DFT results

- ZnO (F-43m), (110) surface, 8.2 Å film: GGA-PBE surface energy 0.9 J/m²
- Ge3Si7 (Cm, #8), Cu_i (q = 0) defect, supercell size: 30 atoms: DFT-LDA calculated gap between filled and empty levels 0.000 eV
- Na4H3F (P4/mmm), (110) surface, 12.0 Å film: DFT-LDA ionization potential 4.6 eV
- rhombohedral silver antimony telluride: GGA-PBEsol lattice constant a 4.279 Å, lattice constant c 20.39 Å, density 7.469 g/cm³, mean distance to the nearest neighbour 2.965 Å, shortest distance between two atoms 2.930 Å [experiment: a = 4.295, c = 21.073 Å (neutron powder diffraction); AgSbTe2 (Fm-3m): density = 7.12 g/cm³ (composition may be Ag19Sb29Te52)]
- RuIr(110) surface (P4/mmm, #123), film 7.6 angstroms in thickness: GGA-PBEsol work function 5.3 eV
- Sc3Al2N5(100) surface (C2/m, #12), film 6.9 angstroms in thickness: GGA-PBE electron affinity 3.0 eV
- chalcopyrite copper gallium diselenide(110) surface, film 4.0 angstroms in thickness: DFT-LDA electron affinity 3.8 eV [experiment: CuGaSe2 (I-42d): electron affinity = 4 eV]
- Nb6AsP5 (Imm2, #44): r²SCAN (remark: doubtful: it includes the strain energy of another functional's geometry) formation energy -1.0 eV per atom
- BaSrNb2O6 (Fm-3m, #225): GGA-PBE (remark: doubtful) density of states within about 0.4 eV of the Fermi level 0.277 states/eV per atom
- GaBP2 (R3m, #160), Vac_P (q = 0) defect (next to 3 B and 1 Ga), 28-atom supercell, elemental reference states: DFT-LDA (remark: doubtful: it includes the strain energy of another functional's geometry) formation energy 3.8 eV
- Li2NbBiO6 (R3, #146), Li_Nb (q = 0) defect, 40-atom supercell, elemental reference states: vdW-DF (remark: doubtful: it includes the strain energy of another functional's geometry) formation energy 10.0 eV
- In5NAs4 (R3m, #160): GGA-PBE lowest optical phonon at the zone centre (negative if imaginary) 29.84 cm⁻¹
- Rb2PdC2 (P-3m1), (11-20) surface, 5.3 Å film: r²SCAN ionization potential 1.4 eV
- SnSi3O8 (C2, #5): GGA-PBEsol lattice constant a 7.215 Å, lattice constant b 7.177 Å, lattice constant c 7.232 Å, density 2.935 g/cm³, mean distance to the nearest neighbour 1.652 Å, mean distance from Sn to its 4 nearest neighbours 1.944 Å
- TiW(010) surface (Cmmm, #65), film 9.1 angstroms in thickness: GGA-PBE surface energy 2.4 J/m²
- 4H-cadmium iodide, isolated sheet, 2-layer slab: HSE06@PBE calculated band gap 3.2 eV [experiment: bulk CdI2 (P63mc): band gap = 3.47 eV (an indirect gap, at an unstated temperature, from the absorption edge)]
- Ta2F (Fmmm), S substituting for F, 1 in 12: SevenNet-0 (machine-learned potential) (remark: doubtful: it relaxed to a cell whose proportions differ from the given one's by over 8%) substitution energy 2.5 eV
- MoSiC2 (P63mc), neutral H interstitial, 32-atom cell, from the pure elements: GGA-PBE formation energy 0.1 eV
- LaSeBr(010) surface (Pnma, #62), film 9.0 angstroms in thickness: HSE06@PBE ionization potential 6.9 eV
- titanium diselenide, isolated sheet: DFT-LDA density of states within about 0.4 eV of the Fermi level 0.382 states/eV per atom
- CoNiSi4 (P4/mmm, #123), Co_Ni (q = 0) defect, 24-atom supercell, elemental reference states: PET-OMat-S (machine-learned potential) formation energy -0.2 eV
- anatase titanium dioxide(110) surface, film 5.4 angstroms in thickness: WC calculated band gap 2.8 eV [experiment: bulk TiO2 (anatase, I41/amd): band gap = 3.2 eV (bulk)]
- TaWMo, (010) film, about 14 Å thick (on the ordered crystal's own axes), with Ti for the outermost Mo: AM05 work function 4.2 eV
- Zr4TaNbW2C8 (P-1, #2): rSCAN density of states within about 0.4 eV of the Fermi level 0.305 states/eV per atom